Simulation summary

formula; symmetry; system; method; remark; result; experiment
Cu3 Ta1 Te4; I-4c2; -; hybrid DFT (HSE06); -; calculated minimum direct energy gap 1.25 eV; -
La1 O3 Sc1; P4_2mc; -; DFT (r2SCAN); without LO-TO splitting; highest Γ-point phonon frequency 695 1/cm; -
Mn5 N5 Ni1; P4/mmm; -; a learned potential, at 300 K with vibrations, on a structure that the potential relaxed and DFT didn't; -; mean atomic volume at T = 300 K from a machine-learned force field with lattice vibrations 9.57 A^3/atom; -
As1 S3 Tl3(02-21); R3m; -; r2SCAN+rVV10; -; surface formation energy 0.35 J/m^2; -
As1 Bi1 Se3(301); Pnma; -; r2SCAN+rVV10; -; surface formation energy 0.31 J/m^2; -
Al3 Hf2 Sc4 Tc3(11-20); P-3m1; -; DFT (r2SCAN); -; workfunction 4.02 eV; -
Hf2 N3 Nb3 O9 Ti1; P2_1; -; hybrid DFT (HSE06); -; enthalpy of formation -2.59 eV per atom; -
In5As3P2; R3m; -; hybrid DFT (HSE06); -; calculated bandgap energy 0.73 eV; In5As3P2 (alloy, F-43m): band gap 0.79 eV (film, 77 K, photoluminescence)
YBiB15C11N15H26Te3; P1; -; r2SCAN+rVV10; -; volume 10.2 A^3/atom; -
Ba1 F8 Xe1; P422; -; r2SCAN+rVV10; -; "crystal density 4.81 g/cm³; energy above the convex hull of competing phases 13 meV/atom; cohesive energy 2.72 eV per atom"; -
CsLiBe2I3BrCl2; P1; -; r2SCAN+rVV10; -; volume 30.6 A^3/atom; -
B3 Be1 Th1; P4/mbm; -; DFT-PBEsol; -; enthalpy of formation -0.45 eV per atom; -
Ge1 Si1 Te3; C2; temperature: 600, bands: hse06, carriers: electrons, doping: 19; perturbation theory (r2SCAN); -; ion-clamped dielectric constant passed to AMSET 9.1; -
Hg1 Mg2 Te3; I-4m2; -; r2SCAN+rVV10; -; energy above the convex hull of competing phases 11 meV/atom; -
Re4Al3; I4/mmm; (001) surface; DFT (r2SCAN); -; workfunction 3.95 eV; -
NiAs-type ScTe; -; -; DFT-PBEsol; -; "crystal density 5.84 g/cm³; energy above the convex hull of competing phases -22 meV/atom; D(EF) 0.79 per eV per atom"; density 5.65 g/cm³ (hexagonal, 298 K)
rock salt YbO; -; -; hybrid DFT (HSE06); -; calculated minimum direct energy gap 0.75 eV; YbO (Fm-3m): band gap 0.25 eV (film, optical absorption)
Cr1 H6 Mg2; C2/c; -; DFT (r2SCAN); -; volume 8.7 A^3/atom; -
Ba4 Bi1 N1 Se1; I4mm; -; hybrid DFT (HSE06); -; "calculated minimum direct energy gap 1.12 eV; crystal density 5.60 g/cm³; energy above the convex hull of competing phases 93 meV/atom"; -
NaAuGa2S4; Cm; -; r2SCANh; -; magnetic moment per atom 0.00 μB/atom; -
Au7 Pd5; Cmmm; -; DFT (r2SCAN); -; enthalpy of formation -0.10 eV per atom; -
Ge3 O8 Si1; Cmmm; carriers: holes; hybrid DFT (HSE06); -; "HSE06 hole effective mass along the lightest direction 1.18 m0; mh* in the heaviest direction (HSE06) 1.85 m0; assured m*_DOS,h (HSE06) 1.33 m0; p-type Fermi surface complexity factor calculated with the HSE06 hybrid functional 1.0; assured hole Fermi surface complexity factor (HSE06) 1.0; minimum vertical separation between the two highest valence bands near the VBM (HSE06) 0.68 eV"; -
Bi2 La1 Ni2 Sc1; P-4m2; -; DFT (r2SCAN); -; calculated minimum direct energy gap 0.35 eV; -
layered LiCoO2; R-3m; element: O, hole: half; r2SCAN, with half a hole; -; "O K-edge position E0 (first inflection, half core hole) 530.7 eV; half-core-hole (HCH) first-peak energy in O K-edge XAS 531.1 eV; σ_abs at the first O K-edge peak (0.5 core hole) 2.214 Mb; E_peak of the most intense O K-edge NEXAFS feature (0.5 core hole) 531.1 eV"; -